First-principles data

Crystal & Space group & Case & Theory & Remark & Result & experimental value \\
\hline
Cd5MgS4TeSe & Cm, #8 & - & DFT-r2SCAN & doubtful & hole effective mass mh* harmonically averaged over directions 0.450 m₀ & - \\
Sn2AgHf & P4/mmm, #123 & - & PET-OMAD-S (machine-learned potential) & - & arithmetic mean of the Voigt and Reuss shear moduli 25.64 GPa; VRH Young's modulus 70.41 GPa; stiffness matrix element C11 109.0 GPa; stiffness matrix element C12 95.03 GPa; stiffness matrix element C13 70.87 GPa; stiffness matrix element C33 140.2 GPa & - \\
La2MgSiO6 & R-3, #148 & - & RPA@r²SCAN & - & formation energy from the elements -3.45 eV per atom & - \\
CdCs2Te2 & Ibam, #72 & in the unit cell of Fr2CdTe2 & DFT-HSE06 & - & theoretical bandgap energy 2.63 eV & - \\
Ga3InS2Te4 & P1, #1 & - & DFT-r2SCAN & doubtful: two programs disagree under PBEsol & ⟨dNN⟩ for Ga 2.229 Å & - \\
PtBaTe & I41md, #109 & - & PET-OMat-S (machine-learned potential) & - & arithmetic mean of the Voigt and Reuss shear moduli 22.80 GPa; VRH Young's modulus 60.25 GPa; stiffness matrix element C11 85.31 GPa; stiffness matrix element C12 31.31 GPa; stiffness matrix element C13 41.87 GPa; stiffness matrix element C33 112.6 GPa & - \\
LaYTe2F2 & P2/m & - & DFT-PBEsol & doubtful: the cell and its end members may not have kept one structure & LaTeF–YTeF mixing energy (R-3m endmembers as reference) 11.48 meV/atom & - \\
AlScY2N4 & R3m, #160 & - & PBEsol on HSE06 bands + spin-orbit coupling & - & electron mobility averaged over all directions at 300 K 505.6 cm2/V·s; basal-plane component of the electron mobility tensor at 300 K 521.2 cm2/V·s; electron mobility parallel to c at 300 K 474.2 cm2/V·s; μp at 300 K (isotropic average) 280.9 cm2/V·s; μh in the basal plane at 300 K 204.0 cm2/V·s; 300 K hole mobility along the crystallographic c axis 434.9 cm2/V·s & - \\
SnSc2GeO7 & Cm, #8 & - & DFT-PBEsol & - & εs 14.4 & - \\
AlPtRuNb & I-4m2, #119 & - & DFT-PBEsol & - & K0 238 GPa & - \\
Cd4ZnS2Se3 & Imm2, #44 & - & DFT-r2SCAN & doubtful & εs 9.7 & - \\
MgIn2Se4 (magnesium indium selenide) & I-42m, #121 & (110) in-plane biaxial strain of +1.6% & DFT-r2SCAN & - & V/N 29.5 Å3/atom & - \\
ordered Ga0.5Al0.5Sb & Pmn21, #31 & - & DFT-PBEsol & without LO-TO splitting & highest phonon wavenumber at q = 0 (without LO–TO splitting) 312 cm-1 & - \\
AgPd3Zr2 & P4mm, #99 & - & HSEsol & - & electronic DOS in a window of about ±0.4 eV centered on the Fermi energy 0.311 states/eV per atom & - \\
Ge2SiC & P3m1 & - & DFT (LDA) & - & electronic DOS in a window of about ±0.4 eV centered on the Fermi energy 0.164 states/eV per atom & - \\
LaRbSe2 & R-3m, #166 & - & vdW-DF & - & V/N 36.2 Å3/atom & volume 33.60 Å³/atom (153 K, diffraction) \\
YAlO3 (yttrium monoaluminate) & R32, #155 & - & PET-OMAD-S (machine-learned potential) & - & stiffness matrix element C44 82.79 GPa; Voigt-Reuss-Hill Poisson ratio ν_VRH 0.307; speed of sound (longitudinal, polycrystalline) 7.781 km s⁻¹; transverse sound velocity vt of the polycrystalline aggregate 4.106 km s⁻¹; θD^el 608.5 K & YAlO3 (Pnma): longitudinal speed of sound 8.13 km/s (at room temperature, from the elastic moduli and density); YAlO3 (perovskite structure, Pnma): transverse speed of sound 4.57 km/s (polycrystal) \\
BiNb3TaN3 & Cm, #8 & - & DFT-r2SCAN & - & density 9.757 g cm⁻³; mean nearest-neighbour (NN) spacing 2.255 Å; unit-cell parameter a 10.55 Å; lattice constant b 2.956 Å; unit cell dimension c 8.434 Å; lattice angle β of the conventional cell 113.1 deg & - \\
CaGeSe2 & Pm, #6 & - & MACE-MPA-0 (machine-learned potential) & - & arithmetic mean of the Voigt and Reuss shear moduli 18.91 GPa; VRH Young's modulus 48.86 GPa; Voigt-Reuss-Hill Poisson ratio ν_VRH 0.292; speed of sound (longitudinal, polycrystalline) 3.837 km s⁻¹; transverse sound velocity vt of the polycrystalline aggregate 2.081 km s⁻¹; θD^el 234.2 K & - \\
Al5CuY & P4/mmm, #123 & - & DFT-PBEsol & - & K0 85 GPa & - \\
ordered Cd0.25Mg0.75O & R-3m, #166 & - & r²SCAN+rVV10+SOC & - & V/N 10.1 Å3/atom & - \\
MnNb2Zr & Immm, #71 & - & DFT-r2SCAN & without LO-TO splitting & highest phonon wavenumber at q = 0 (without LO–TO splitting) 240 cm-1 & - \\
ZnIn2O4 (zinc indate) & R3m, #160 & - & SevenNet-l3i5+D3(BJ) (machine-learned potential) & - & wavenumber of the lowest-lying optical phonon at the Brillouin zone centre (negative if imaginary) 70.71 cm-1 & - \\
Co4Ca2B4ON & Cmmm, #65 & uniaxially strained by +1.2% along [100] & DFT-r2SCAN & - & electronic DOS in a window of about ±0.4 eV centered on the Fermi energy 0.512 states/eV per atom; strain energy Es 1.466 meV/atom; uniaxial stress σ (positive in tension) 3.664 GPa & - \\